{"compound": "V2HfPbO8", "space_group": "I-4, #82", "method": "r²SCAN+U", "volume per atom [Å^3/atom]": 11.9}
{"compound": "RuTeSe", "space_group": "P213, #198", "method": "HSE06", "volume per atom [Å^3/atom]": 19.6}
{"compound": "Sc7B10S2", "space_group": "P-31m, #162", "method": "r²SCAN", "volume per atom [Å^3/atom]": 12.3}
{"compound": "TaC (tantalum carbide)", "space_group": "P63/mmc, #194", "experimental value": "TaC (Fm-3m): volume 11.04 Å³/atom (diffraction)", "method": "r²SCAN", "volume per atom [Å^3/atom]": 11.1}
{"compound": "TaSe3 (tantalum triselenide)", "space_group": "P21/m, #11", "method": "optB86b-vdW", "volume per atom [Å^3/atom]": 21.4}
{"compound": "ordered Hg0.5Cd1.5AsBr", "space_group": "Pmma, #51", "method": "r²SCAN+rVV10", "volume per atom [Å^3/atom]": 29.7}
{"compound": "LaNa6Sb3", "space_group": "R-3m, #166", "method": "HSE06", "volume per atom [Å^3/atom]": 27.2}
{"compound": "K2Pr3CuIn2SeS6", "space_group": "P3m1", "method": "r²SCAN+rVV10", "volume per atom [Å^3/atom]": 26.9}
{"compound": "Sn3HfPb4O12", "space_group": "R3, #146", "method": "r²SCAN+rVV10", "volume per atom [Å^3/atom]": 16.4}
{"compound": "V3Ti2C5", "space_group": "C2/m, #12", "method": "r²SCAN", "volume per atom [Å^3/atom]": 9.3}
{"compound": "Ni5CoFe2", "space_group": "I4/mmm, #139", "method": "r²SCAN", "volume per atom [Å^3/atom]": 10.8}
{"compound": "PdSe", "space_group": "P42/m", "experimental value": "PdSe (P42/mbc): volume 19.50 Å³/atom (153 K, diffraction)", "method": "HSE06", "volume per atom [Å^3/atom]": 19.9}
{"compound": "CdPb2S3", "space_group": "P-3m1, #164", "method": "r²SCAN", "volume per atom [Å^3/atom]": 24.4}
{"compound": "Ta5TmB12", "space_group": "P6/mmm, #191", "method": "r²SCAN", "volume per atom [Å^3/atom]": 9.4}
{"compound": "Sn19Zn4Sr3Ba", "space_group": "R3m, #160", "method": "r²SCAN+rVV10", "volume per atom [Å^3/atom]": 30.5}
{"compound": "Bi2CdIr2La", "space_group": "P-4m2, #115", "method": "r²SCAN+rVV10", "volume per atom [Å^3/atom]": 24.6}
{"compound": "SmPN2", "space_group": "Pmmn, #59", "method": "r²SCAN", "volume per atom [Å^3/atom]": 16.6}
{"compound": "Mn2Ga2S5", "space_group": "P-3m1", "method": "r²SCAN+rVV10", "volume per atom [Å^3/atom]": 19.7}
{"compound": "high-temperature barium germanate", "method": "r²SCAN", "volume per atom [Å^3/atom]": 17.1}
{"compound": "NaSbSe2", "space_group": "Fd-3m, #227", "method": "r²SCAN", "volume per atom [Å^3/atom]": 25.7}
{"compound": "CrTe (chromium monotelluride)", "space_group": "R-3m, #166", "experimental value": "CrTe (P63/mmc): volume 21.31 Å³/atom (diffraction)", "method": "r²SCAN", "volume per atom [Å^3/atom]": 23.7}
{"compound": "LaSeS", "space_group": "P21/c", "method": "r²SCAN", "volume per atom [Å^3/atom]": 24.6}
{"compound": "ZrMo2O8 (zirconium molybdate)", "space_group": "P-3m1, #164", "experimental value": "ZrMo2O8 (C2/c): volume 13.00 Å³/atom (diffraction)", "method": "r²SCAN", "volume per atom [Å^3/atom]": 16.7}
{"compound": "CrFeO3", "space_group": "Pna21, #33", "method": "r²SCAN+U", "volume per atom [Å^3/atom]": 10.4}